C20H22Br2N2O2 (P-1): calculated and measured properties

### Volume
| source | value | notes |
|---|---|---|
| r2SCAN+rVV10 | 9.72 Å³/atom | calculated |
| lab | 10.10 Å³/atom | 113 K, diffraction |